DFT results

| Compound | Space group | System | Theory | Remark | ω_max(Γ) [cm-1] | expt. |
|---|---|---|---|---|---|---|
| Hf2CuSn | P4/mmm | - | DFT-PBEsol | without LO-TO splitting | 199 | - |
| HgGa4P4Te | R3m | -1.2% biaxial strain in the (0001) plane | PET-OMat-S (machine-learned potential) | without LO-TO splitting | 362 | - |
| 1T-platinum disulphide | - | -1.5% biaxial strain in the (10-10) plane | SevenNet-l3i5+D3(BJ) (machine-learned potential) | without LO-TO splitting | 307 | PtS2 (P-3m1): highest zone-centre phonon = 343 cm⁻¹ (film, Raman) |
| KLiSnS2 | C2/m, no. 12 | - | DFT-r2SCAN | without LO-TO splitting | 456 | - |
| hcp elemental ruthenium | P6_3/mmc, no. 194 | -2% uniaxial strain along [1-100] | PET-MAD-S 1.6 (machine-learned potential) | without LO-TO splitting | 225 | - |
| diyttrium triselenide (Y2Se3) | C2/m, no. 12 | +3% biaxial strain in the (001) plane | DFT-r2SCAN | without LO-TO splitting | 215 | - |
| AgZnVO4 | I-4, no. 82 | +1.6% biaxial strain in the (100) plane | HISS | without LO-TO splitting | 923 | - |
| YSc2InN4 | Pmmm, no. 47 | - | DFT-PBEsol | without LO-TO splitting | 606 | - |
| ZrNbSn2Sb2 | P4mm | - | DFT-PBEsol | without LO-TO splitting | 223 | - |
| PbZn3Se2STe | Cm, no. 8 | - | DFT (LDA) | without LO-TO splitting | 299 | - |
| LuInNb2O8 | Cm, no. 8 | - | SevenNet-l3i5 (machine-learned potential) | without LO-TO splitting | 871 | - |
| SrRuNiO6 | P312, no. 149 | - | DFT-r2SCAN | without LO-TO splitting | 708 | - |
| CuGaSnSe4 | I-4 | on the lattice of CuAlSnSe4 | PET-OMat-S (machine-learned potential) | without LO-TO splitting | 228 | - |
| ZrAgZn | P-6m2, no. 187 | - | DFT-PBEsol | without LO-TO splitting | 196 | - |
| Cd3HgSe2Te2 | P3m1 | - | PET-OMat-S (machine-learned potential) | without LO-TO splitting | 174 | - |
| Ga3P2Sb | I-4m2, no. 119 | - | DFT-r2SCAN | without LO-TO splitting | 353 | Ga3P2Sb (alloy, F-43m): highest zone-centre phonon = 335 cm⁻¹ (film, Raman scattering) |
| ZrAuGa | P6_3mc, no. 186 | - | PET-OMat-S (machine-learned potential) | without LO-TO splitting | 203 | - |
| LiMoCl6 | R-3, no. 148 | - | PET-OMat-S (machine-learned potential) | without LO-TO splitting | 345 | - |
| Ti4Ru3Cu | Pmmm | - | DFT-PBEsol | without LO-TO splitting | 300 | - |
| ScWO4 | Cmmm, no. 65 | - | DFT-PBEsol | without LO-TO splitting | 817 | - |
| Mn2CoAl | F-43m, no. 216 | +3% shear strain between [110] and [001] | CHGNet 0.3.0 (machine-learned potential) | without LO-TO splitting | 316 | - |
| cadmoselite (cadmium(II) selenide) | - | -2% biaxial strain in the (10-10) plane | DFT-HSE06 | without LO-TO splitting | 190 | - |
| Pb4Cd2Se5Te | P-3m1, no. 164 | +0.75% biaxial strain in the (0001) plane | PET-MAD-S 1.6 (machine-learned potential) | without LO-TO splitting | 152 | - |
| NaLiZrSe3 | C2/m, no. 12 | -0.8% biaxial strain in the (001) plane | DFT-HSE06 | without LO-TO splitting | 287 | - |